SevenNet-l3i5 (machine-learned potential) run on TiV2C2 (space group Immm) finished: modulus of rigidity (Hill average) = 106.5 GPa, Young's modulus (Voigt–Reuss–Hill average) = 274.7 GPa, Poisson's ratio νH in the Hill approximation = 0.290, vL (polycrystal) = 8.308 km s⁻¹, transverse elastic wave velocity in the polycrystal = 4.517 km s⁻¹, Debye temperature from elastic constants = 673.4 K
HSEsol run on PbSe (lead selenide) (space group #139), at 2 GPa finished: theoretical band gap = 0.6 eV; vs measured: PbSe (phase not stated) at ambient pressure: band gap = 0.26 eV (300 K, thermal band gap)
MACE-MPA-0 (machine-learned potential) run on Li₂Nb₂Se₃O (space group #156) finished: minimum optical phonon frequency ω_min at the Γ point (imaginary modes negative) = -55.81 cm-1
PET-OMAD-S (machine-learned potential) run on LiMgTeI (space group P3m1) finished: mean atomic volume = 30 Å³ per atom
r²SCAN run on MgTi₂Cu₃ (space group #123), on the lattice of MgTi2Pd3 finished: density of electronic states g(E) within roughly 0.2 eV on either side of the Fermi level = 0.724 states/eV per atom, spin polarisation of the electronic states near the Fermi level = 13.14 %, maximum local spin moment = 0.798 Bohr magnetons
r²SCAN run on CdZnSSe (space group #160) finished: average κL at 300 K = 10.24 W/m-K, lattice thermal conductivity κ⊥ (normal to c) at 300 K = 10.68 W/m-K, lattice thermal conductivity in the c direction at 300 K = 9.354 W/m-K, isotropic average of the lattice thermal conductivity tensor at 300 K in the absence of isotopic disorder = 10.67 W/m-K
PBEsol+DMFT run on Hf₂TiS₆ (space group #164), +2% biaxial strain in the (0001) plane finished: largest long-lived d-shell local moment in the paramagnetic state = 0.019 Bohr magnetons, largest unscreened (instantaneous) d-shell local moment = 1.411 Bohr magnetons
HSEsol run on KLa₂RuO₆ (space group #12) (remark: not the ground state) finished: minimum optical phonon frequency ω_min at the Γ point (imaginary modes negative) = 59.58 cm-1
PET-OMat-S (machine-learned potential) run on ZrPtPdZn (space group #119) finished: modulus of rigidity (Hill average) = 32.24 GPa, Young's modulus (Voigt–Reuss–Hill average) = 90.34 GPa, C11 = 156.1 GPa, C12 = 145.9 GPa, C13 = 141.5 GPa, C33 = 216.8 GPa
r²SCAN run on Mg2ZnBe3As3H3 (space group R3) finished: E_form = -0.2 eV/atom
GGA-PBEsol run on NaInZrF₆ (space group #149) finished: Debye temperature from elastic constants = 188.6 K
r²SCAN run on LaCu₂Ga₃ (space group #191), -0.8% biaxial strain in the (10-10) plane finished: mean atomic volume = 17 Å³ per atom
r²SCAN run on Ag₂CdSiTe₄ (space group #121) finished: minimum optical phonon frequency ω_min at the Γ point (imaginary modes negative) = 28.41 cm-1
LDA run on PdPt₂Bi₂ (space group #166), +1% biaxial strain in the (0001) plane finished: mean atomic volume = 21 Å³ per atom
r²SCAN run on Ga₂SbSe (space group #12) finished: theoretical band gap = 0.0 eV
LDA run on fluorite-type platinum dialuminide, -3.6% uniaxial strain along [001], other dimensions held finished: minimum optical phonon frequency ω_min at the Γ point (imaginary modes negative) = 260.4 cm-1
AIREBO (force field) run on C (carbon) (space group #227), +2.4% uniaxial strain along [111] finished: mean atomic volume = 6 Å³ per atom; vs measured: unstrained C (Fd-3m): volume = 5.67 Å³/atom (293 K, diffraction)
r2SCAN+D3(BJ) run on Na₂N₂C₂SO (space group #6) finished: mean atomic volume = 16 Å³ per atom
MACE-MPA-0 (machine-learned potential) run on Ti₄RhIn (space group #123) finished: E_form = -0.4 eV/atom
GGA-PBEsol run on Ta₂NbWSe₆ (space group #146) finished: minimum optical phonon frequency ω_min at the Γ point (imaginary modes negative) = 56.95 cm-1
GGA-PBEsol run on LiScS₂ (space group #164) finished: minimum optical phonon frequency ω_min at the Γ point (imaginary modes negative) = 175.6 cm-1, average κL at 300 K = 5.797 W/m-K, lattice thermal conductivity κ⊥ (normal to c) at 300 K = 7.449 W/m-K, lattice thermal conductivity in the c direction at 300 K = 2.494 W/m-K, isotropic average of the lattice thermal conductivity tensor at 300 K in the absence of isotopic disorder = 5.855 W/m-K
GGA-PBEsol run on Mo₄C₃ (space group #160) finished: compression modulus = 323 GPa
TM run on W (space group Im-3m), -0.5% uniaxial strain along [111] finished: mean atomic volume = 16 Å³ per atom; vs measured: unstrained W (Im-3m): volume = 15.85 Å³/atom (298 K, diffraction)
PET-OMat-S (machine-learned potential) run on MgCd₂S₃ (space group #71), +3% shear strain between [010] and [001] finished: strain energy per atom = 2.025 meV atom⁻¹, tangential stress = 1.092 GPa